Calculated properties

hybrid DFT (HSE06) gives silver hydrogen fluoride in P6_3/mmc, no. 194 a volume of 14.7 Å³ per atom.
DFT (LDA) predicts that Ag2IrI6 in R-3, no. 148 has a volume of 29.5 Å³ per atom.
r2SCAN+D3(BJ) gives C12H12Br4CuN2 in P-1 a volume of 12.1 Å³ per atom. Experiment gives it a volume of 12.62 Å³/atom (120 K, diffraction).
r2SCAN+SOC predicts that Hf4NbN4 in I4/m has a volume of 12.5 Å³ per atom.